{"formula": "Mg2Ru5Sn3", "sg": "P63/mmc, no. 194", "xc": "r2SCAN meta-GGA", "volume [Å³ per atom]": 16.3}
{"formula": "Cs2GaSbBr6", "sg": "Fm-3m, no. 225", "xc": "r2SCAN+rVV10", "calculated band gap [eV]": 0.06}
{"formula": "Y3MnAu5", "sg": "R-3, no. 148", "xc": "r2SCAN meta-GGA", "volume [Å³ per atom]": 21.1, "experiment": "volume 20.97 Å³/atom (293 K, diffraction)"}
{"formula": "MnRhAs", "sg": "Pnma, no. 62", "xc": "r2SCAN meta-GGA", "density [g/cm³]": 8.55, "energy above competing phases [meV/atom]": 9, "cohesive energy [eV/atom]": 4.36, "states at Fermi level [per eV per atom]": 0.65}
{"formula": "SrB2O3F2", "sg": "Pmn21", "xc": "HSE06 hybrid DFT", "net magnetic moment [μB per atom]": 0.00}
{"formula": "MgF2", "sg": "P63/mmc", "xc": "DFT (PBE)", "density [g/cm³]": 1.00, "energy above competing phases [meV/atom]": 152, "cohesive energy [eV/atom]": 4.64, "experiment": "MgF2 (P42/mnm): cohesive energy 4.91 eV per atom (heats of formation); MgF2 (sellaite, P42/mnm): density 3.15 g/cm³ (298 K)"}
{"formula": "TcRhSi2", "sg": "P21, no. 4", "xc": "r2SCAN meta-GGA", "volume [Å³ per atom]": 13.3}
{"formula": "NaZrAsS", "sg": "R3m, no. 160", "xc": "HSE06 hybrid DFT", "volume [Å³ per atom]": 21.8}
{"formula": "MnFeSb", "sg": "P4/nmm, no. 129", "xc": "r2SCAN+rVV10", "largest atomic moment [μB]": 4.11, "magnetisation [T]": 0.00, "size of the spin polarisation at Fermi level [%]": 0.0, "lead of parallel spins over the best other order [meV per magnetic atom]": -50}
{"formula": "Ag2BaHg2O4", "sg": "P4/nbm", "xc": "DFT (PBE)", "calculated band gap [eV]": 1.34}
{"formula": "potassium hexachlorotungstate(IV) (K2WCl6)", "sg": "Fm-3m, no. 225", "xc": "DFT (PBE)", "net magnetic moment [μB per atom]": 0.22}
{"formula": "Cs2LiAcCl6", "sg": "Fm-3m, no. 225", "xc": "r2SCAN+rVV10", "formation energy [eV per atom]": -2.52}
{"formula": "PrOs2", "sg": "Fd-3m", "xc": "DFT (PBE)", "density [g/cm³]": 14.97, "energy above competing phases [meV/atom]": 28, "states at Fermi level [per eV per atom]": 1.30}
{"formula": "Pt2Te3", "sg": "Immm", "case": "no spin", "xc": "optB86b-vdW", "formation energy [eV per atom]": -0.14}
{"formula": "La2NiSnO6", "sg": "P21/c, no. 14", "xc": "r2SCAN meta-GGA", "net magnetic moment [μB per atom]": 0.00}
{"formula": "rock-salt nickel hydride", "xc": "r2SCAN meta-GGA", "formation energy [eV per atom]": -0.01, "experiment": "formation enthalpy -4.4 kJ/mol"}
{"formula": "Mg3WN4", "sg": "I4/mmm", "xc": "HSE06 hybrid DFT", "volume [Å³ per atom]": 9.8}
{"formula": "TaFeSi", "sg": "Pnma", "xc": "DFT (PBE)", "volume [Å³ per atom]": 13.4}
{"formula": "CaMnTc2O6", "sg": "Pc, no. 7", "xc": "r2SCAN+U", "density [g/cm³]": 5.65, "energy above competing phases [meV/atom]": 32}
{"formula": "CoNiH2", "sg": "R-3m, no. 166", "xc": "r2SCAN meta-GGA", "net magnetic moment [μB per atom]": 0.34}
{"formula": "RbMnSbSe3", "sg": "Cmc21, no. 36", "xc": "r2SCAN+rVV10", "volume [Å³ per atom]": 29.0}
{"formula": "LiZn2BO4", "sg": "Pmn21, no. 31", "xc": "r2SCAN meta-GGA", "density [g/cm³]": 4.65, "energy above competing phases [meV/atom]": 13, "cohesive energy [eV/atom]": 4.85}
{"formula": "TlCdIBr2", "sg": "I4/mcm", "xc": "r2SCAN+rVV10", "density [g/cm³]": 6.12, "energy above competing phases [meV/atom]": 54, "cohesive energy [eV/atom]": 2.50}
{"formula": "SrFe2O4", "sg": "R-3m, no. 166", "xc": "r2SCAN+U", "largest atomic moment [μB]": 4.01, "magnetisation [T]": 0.00, "lead of parallel spins over the best other order [meV per magnetic atom]": -1}
{"formula": "Cr3V2O10", "sg": "P42/mnm, no. 136", "xc": "r2SCAN+U", "formation energy [eV per atom]": -2.27}
{"formula": "HfTaInC", "sg": "R3m, no. 160", "xc": "r2SCAN meta-GGA", "volume [Å³ per atom]": 16.4}
{"formula": "LiNiCrF6", "sg": "P42nm, no. 102", "xc": "r2SCAN+U", "density [g/cm³]": 4.00, "energy above competing phases [meV/atom]": -18}
{"formula": "silica (SiO2)", "sg": "I-4m2, no. 119", "xc": "r2SCAN meta-GGA", "calculated band gap [eV]": 6.44, "experiment": "SiO2 (phase not stated): band gap 9.0 eV (300 K)"}
{"formula": "AuAlSiTe4", "sg": "C2, no. 5", "xc": "HSE06 hybrid DFT", "calculated least direct gap [eV]": 1.00}
{"formula": "Na3LuSnO5", "sg": "C2/m, no. 12", "case": "start: r²SCAN", "xc": "G0W0 from r2SCAN", "least direct gap by G0W0 from r2SCAN [eV]": 5.41, "excess of the least direct gap over the band gap by G0W0 from r2SCAN [eV]": 0.11}
{"formula": "LiMoO2", "sg": "R-3m", "xc": "r2SCAN+U", "formation energy [eV per atom]": -2.06}
{"formula": "Tl2ZrSnS4", "sg": "C2/c, no. 15", "xc": "HSE06 hybrid DFT", "calculated least direct gap [eV]": 1.94}